First-principles data

Formula, Space group, System, Functional, Remark, Result, experimental value
Cd2SSe, P4/mmm, +0.8% uniaxial strain along [001], PBEsol, -, lowest zone-center optical phonon frequency (negative if imaginary) 41.18 1/cm, -
HfO₂, "P4₂/mnm, #136", in the TiO₂ lattice, PBE, -, mean NN distance 1.970 Å; average Hf-site bond length (6 nearest neighbors) 1.979 Å, -
WMoO₆, "P4/mmm, #123", under 5 GPa pressure, SevenNet-0 (machine-learned potential), -, volume per atom 14.0 Å^3/atom, -
Pb₂Si₃C₂Ge₃, "R3m, #160", in the Sn₂Si₃C₂Ge₃ lattice, SCAN, -, DOS within ~0.2 eV of E_F 0.184 states/eV per atom, -
GeBiInTe₄, -, "freestanding sheet, -1% equibiaxial in-plane strain", GLLB-SC, doubtful, direction-averaged hole mass m_h (harmonic mean) 0.340 mₑ, -
Ga₆AlN₇, "C2/m, #12", under biaxial strain of -0.5% in the (100) plane, r2SCAN, -, strain energy per atom 0.632 meV per atom; average in-plane stress (σ_xx + σ_yy)/2 (tensile > 0) -2.229 GPa, -
Pb₂ZrHfO₆, "P4mm, #99", -, PBEsol, -, volume per atom 14.2 Å^3/atom, -
4H-SiC, -, uniaxial [0001] strain of -1.6%, Tersoff (force field), -, strain energy per atom 4.465 meV per atom; uniaxial stress (tension positive) -8.683 GPa, -
Al₂B₂N₃Sb, "Amm2, #38", -, PET-OMAD-S (machine-learned potential), without LO-TO splitting, highest phonon wavenumber at q = 0 (without LO–TO splitting) 1345 1/cm, -
Ti2HfO5, Cm, -2.4% biaxial strain in the (001) plane, GFN1-xTB (tight binding), doubtful: it relaxed to a cell whose proportions differ from the given one's by over 8%, DOS within ~0.4 eV of E_F 0.608 states/eV per atom; strain energy per atom -5.141 meV per atom; average in-plane stress (σ_xx + σ_yy)/2 (tensile > 0) 0.050 GPa, -
Bi₂RuFeO₆, "R3, #146", under biaxial strain of +2% in the (0001) plane, PET-OMat-S (machine-learned potential), -, volume per atom 13.4 Å^3/atom, -
B2 TiCo, -, -, SCAN, -, DOS within ~0.2 eV of E_F 0.558 states/eV per atom; ⟨v_F⟩ 4.452 10⁵ m/s; spin polarization ratio near the Fermi energy 54.91 %; largest single-site spin moment (m_max) 1.391 μ_B, -
CoV₂Se₄, "C2/m, #12", "+2% [100] uniaxial strain, lateral dimensions fixed", rev-vdW-DF2, -, DOS within ~0.2 eV of E_F 0.796 states/eV per atom, -
bcc W, -, -, PBE, -, volume per atom 16.2 Å^3/atom, volume 15.85 Å³/atom (diffraction)
SmS, "Fm3̄m, #225", uniaxial [110] strain of +1%, PBEsol, -, calculated density 6.553 g/cm³; mean NN distance 2.844 Å; minimum first-shell coordination distance d_min of Sm 2.844 Å; largest Sm–ligand distance in the first coordination shell 2.851 Å; average strain perpendicular to the loading direction -0.265 %, "unstrained SmS (NaCl type, Fm-3m): density 5.717 g/cm³ (powder, 301 K, X-ray diffraction)"
rock salt ZrN, -, -, PBEsol, -, E_form -1.97 eV atom⁻¹, "formation enthalpy -368.2 kJ/mol (cubic, 298 K)"